formula  space group  case  method  remark  result  measured
AlB2-type YB₂  -  under 12 GPa  r²SCAN  -  resistivity times mean free path, ρλ (in the basal plane) 10.46 10⁻¹⁶ Ω m²; resistivity times mean free path, ρλ (along c) 14.79 10⁻¹⁶ Ω m²  -
CaCu5-type YCu₅  -  -  LDA+SOC  doubtful: it includes the strain energy of another functional's geometry  energy of formation -0.19 eV/atom  -
rhombohedral perovskite LaAlO₃  -  under 2 GPa  PBEsol  without LO-TO splitting  top optical phonon 766 cm-1  -
rhombohedral ordered In₀.₅Al₀.₅N  R3̄m  -  PBEsol  -  lattice constant a 3.076 Å; lattice constant c 15.28 Å; density 6.759 g/cm³; mean distance to the nearest neighbour 2.140 Å; shortest distance from Al to its first shell of neighbours 2.090 Å; longest distance from Al to its first shell of neighbours 2.090 Å  -
zinc-blende GaP  F-43m  at 2 GPa  GW (G0W0@PBE)  -  calculated smallest direct gap 2.875 eV  GaP (zincblende, F-43m) at ambient pressure: smallest direct gap = 2.78 eV (300 K)
tetragonal TaAgCo₂  P4/mmm  -  r²SCAN  -  mean Fermi velocity 4.242 10⁵ m/s  -
half-Heusler ScNiSb  -  -  PBEsol  -  lowest optical phonon at the zone centre (negative if imaginary) 204.7 cm⁻¹; mean lattice thermal conductivity at 300 K 15.29 W/(m K); mean lattice thermal conductivity at 300 K with a single isotope of each element 15.77 W/(m K)  thermal conductivity = 8.1 W/(m K) (295 K, measured total)
Na2Te  Fm-3m  -2.4% biaxial strain in the (001) plane  WC  -  hole mass (harmonic mean over directions) 0.626 m_e; energy relative to the unstrained cell 4.486 meV/atom; mean in-plane stress, positive in tension -0.937 GPa  -
trigonal ordered Sc₀.₅Ga₀.₅N  P3m1  -  PBEsol  -  elastic Debye temperature 506.4 K  -
fluorite CdF₂  Fm3̄m  biaxially strained by +2.25% in the (001) plane  GW (G0W0@PBE)  -  calculated smallest direct gap 5.989 eV  unstrained CdF2 (Fm-3m): smallest direct gap = 8.7 eV
B2 BePd  Pm-3m  -  PBE  -  elastic Debye temperature 411.9 K  -
antifluorite Na₂O  -  -  PET-OMAD-S (machine-learned potential)  -  shear modulus (Hill average) 29.85 GPa; Young's modulus (Hill average) 74.45 GPa; elastic constant C11 105.7 GPa; elastic constant C12 20.82 GPa; elastic constant C44 23.51 GPa; Poisson's ratio (Hill average) 0.247  -
B2 RuZr  Pm3̄m  -  PBEsol  -  volume 16.9 Å³/atom  volume = 17.16 Å³/atom (diffraction)
Ga3AlP4  I-42m  -  PBEsol+D3(BJ)  doubtful  mean electron mass 0.35 m_e  -
zinc blende ZnS  -  biaxially strained by +1.2% in the (001) plane  Stillinger-Weber (force field)  -  volume 19.9 Å³/atom  unstrained ZnS (F-43m): volume = 19.09 Å³/atom (diffraction)
tetragonal TiWIrCu  P4mm  -  PBEsol  -  lowest optical phonon at the zone centre (negative if imaginary) 156.4 cm⁻¹  -